Simulation summary

Cs2YTa2O8 (P4/mmm) was studied in SevenNet-0 (machine-learned potential) (remark: without LO-TO splitting), where its top optical phonon equals 857 cm-1. K2PbSnO3 (C2) was studied in SevenNet-l3i5 (machine-learned potential) (remark: without LO-TO splitting), where its top optical phonon equals 525 cm-1. An ultrathin sheet of PdTe2 (in-plane εxx = εyy = -2%) was studied in MACE-MPA-0 (machine-learned potential) (remark: without LO-TO splitting), where its top optical phonon equals 218 cm-1. Within DFT-LDA, ordered Zn0.5Cd0.5Te (P-4m2) (+2.4% (001) biaxial strain) (remark: without LO-TO splitting) is found to have a top optical phonon of 173 cm-1. Within DFT (PBEsol), BaAlGe (P-6m2) (+2.25% (0001) biaxial strain) (remark: without LO-TO splitting) is found to have a top optical phonon of 309 cm-1. Experimentally, unstrained Bi2Te3 (R-3m) has a highest zone-centre phonon of 137.6 cm⁻¹ (4 K, Raman scattering). Within PBE+D3(BJ), Bi2Te3 (R-3m) (+0.8% biaxial strain in the (0001) plane) (remark: without LO-TO splitting) is found to have a top optical phonon of 138 cm-1. Within DFT (PBE), cubic Mg2Ge (remark: without LO-TO splitting) is found to have a top optical phonon of 248 cm-1. ordered Al0.75In0.25 (I4/mmm) was studied in PBE+D3(BJ) (remark: without LO-TO splitting), where its top optical phonon equals 263 cm-1. Within PET-MAD-S 1.6 (machine-learned potential), BeGeAs2 (R3m) (remark: without LO-TO splitting) is found to have a top optical phonon of 525 cm-1. Measurements on AlN (F-43m) find a highest zone-centre phonon of 646 cm⁻¹ (film, infrared spectroscopic ellipsometry). AlN (+2% axial strain along [0001] at fixed cross-section) was studied in PBE+D2 (remark: without LO-TO splitting), where its top optical phonon equals 698 cm-1. Within WC, KHgSb (P63mc) (remark: without LO-TO splitting) is found to have a top optical phonon of 127 cm-1. Fe2Ru3Ni3 (Pmmm) was studied in PET-OMat-S (machine-learned potential) (remark: without LO-TO splitting), where its top optical phonon equals 249 cm-1. HInO2 (Pmn21) was studied in DFT (PBEsol) (remark: without LO-TO splitting), where its top optical phonon equals 2098 cm-1. Within MACE-MPA-0 (machine-learned potential), ordered Pt2Ge0.5Si0.5 (P-6m2) (remark: without LO-TO splitting) is found to have a top optical phonon of 252 cm-1. Within rev-vdW-DF2, ordered Hg0.5Zn0.5Te (R3m) (+3% (0001) biaxial strain) (remark: without LO-TO splitting) is found to have a top optical phonon of 172 cm-1. ordered Ta0.5Nb0.5N (P4/mmm) was studied in PET-OMAD-S (machine-learned potential) (remark: without LO-TO splitting), where its top optical phonon equals 519 cm-1. Ca2ZnN2 (I4/mmm) was studied in r2SCAN meta-GGA (remark: without LO-TO splitting), where its top optical phonon equals 688 cm-1. Within SevenNet-0 (machine-learned potential), VFe2Hf (Fm-3m) (remark: without LO-TO splitting) is found to have a top optical phonon of 174 cm-1. In3Ga2AlP6 (C2) was studied in DFT (PBEsol) (remark: without LO-TO splitting), where its top optical phonon equals 410 cm-1. In the lab, BiTeI (trigonal layered ambient-pressure phase, P3m1) shows a highest zone-centre phonon of 150 cm⁻¹ (single crystal, polarised Raman spectroscopy). BiTeI (P63mc) was studied in PBE+D3(BJ) (remark: without LO-TO splitting), where its top optical phonon equals 155 cm-1. CsKHfF6 (P3m1) was studied in WC (remark: without LO-TO splitting), where its top optical phonon equals 590 cm-1. cubic LaH2 (under uniaxial strain of -0.75% in the [001] direction) was studied in DFT (PBEsol) (remark: without LO-TO splitting), where its top optical phonon equals 965 cm-1. An ultrathin sheet of C was studied in DFT-LDA (remark: without LO-TO splitting), where its top optical phonon equals 1627 cm-1. Within DFT (PBEsol), ScGaSb2 (P3m1) (remark: without LO-TO splitting) is found to have a top optical phonon of 251 cm-1. Experiment gives unstrained NbP (I41md) a highest zone-centre phonon of 391 cm⁻¹ (single crystal, Raman at room temperature). Within SevenNet-0 (machine-learned potential), NbP (I41md) (-1.5% biaxial strain in the (110) plane) (remark: without LO-TO splitting) is found to have a top optical phonon of 324 cm-1. As measured, unstrained GeO2 (rutile, P42/mnm) has a highest zone-centre phonon of 870 cm⁻¹ (single crystal, B2g, Raman). Within rigid-ion Morse (force field), argutite (GeO2) (under uniaxial strain of -0.8% in the [100] direction) (remark: without LO-TO splitting) is found to have a top optical phonon of 980 cm-1. Within DFT (PBEsol), MgZn2S3 (P3m1) (remark: without LO-TO splitting) is found to have a top optical phonon of 379 cm-1. GeSi5 (P2/m) was studied in DFT (PBEsol) (remark: without LO-TO splitting), where its top optical phonon equals 502 cm-1. Experimentally, unstrained HfZrSi2O8 (alloy, I41/amd) has a highest zone-centre phonon of 1014 cm⁻¹ (Raman spectroscopy). Within DFT (PBE), HfZrSi2O8 (C222) (+1% uniaxial strain along [100]) (remark: without LO-TO splitting) is found to have a top optical phonon of 860 cm-1. Within MACE-MPA-0 (machine-learned potential), Hf4Ni7Ge6 (Im-3m) (remark: without LO-TO splitting) is found to have a top optical phonon of 249 cm-1. Within DFT (PBE), an ultrathin sheet of ZrS2 (using the TiS2 cell parameters) (remark: without LO-TO splitting) is found to have a top optical phonon of 383 cm-1. In2GeSiO7 (Cm) was studied in MACE-MPA-0 (machine-learned potential) (remark: without LO-TO splitting), where its top optical phonon equals 1008 cm-1.